Computed values

Ti3Sn2N5 (space group C2/m), -2% biaxial strain in the (010) plane by r2SCAN → atomic volume 12.1 Å³ per atom
Zn4Cd2S5Te (space group P3, no. 143), -4.5% biaxial strain in the (0001) plane by PET-OMat-S (machine-learned potential) → atomic volume 22.1 Å³ per atom
CuTcF6 (space group R-3, no. 148) by WC → atomic volume 12.3 Å³ per atom
ordered Ga0.5Al0.5P0.5Sb0.5 (space group Pmc2_1, no. 26) by SG4 → atomic volume 24.1 Å³ per atom
ordered ZrSe0.5S0.5 (space group P2_1/m, no. 11) by PBEsol → atomic volume 18.5 Å³ per atom
Co6PtGe4 (space group P3m1) by optB86b-vdW → atomic volume 13.1 Å³ per atom
Ni2CoSb8 (space group P-1, no. 2) by PBEsol → atomic volume 21.7 Å³ per atom
PtTiSi (space group Pnma, no. 62) by r2SCAN → atomic volume 14.8 Å³ per atom
Zn2Cd5Se3Te4 (space group R3m, no. 160) by PBEsol → atomic volume 29.8 Å³ per atom
C17H22B10 (space group P-1, no. 2), at 1 GPa by rVV10 → atomic volume 8.5 Å³ per atom; vs expt.: C17H22B10 (P-1) at ambient pressure: volume 9.63 Å³/atom (293 K, diffraction)
hafnium germanate (space group Cmmm, no. 65), -3.6% biaxial strain in the (100) plane by MACE-MPA-0 (machine-learned potential) → atomic volume 10.6 Å³ per atom; vs expt.: unstrained HfGeO4 (I41/a): volume 10.34 Å³/atom (diffraction)
CuSc3O (space group Cmcm, no. 63), +1% uniaxial strain along [100] by PET-OMat-S (machine-learned potential) → atomic volume 16.3 Å³ per atom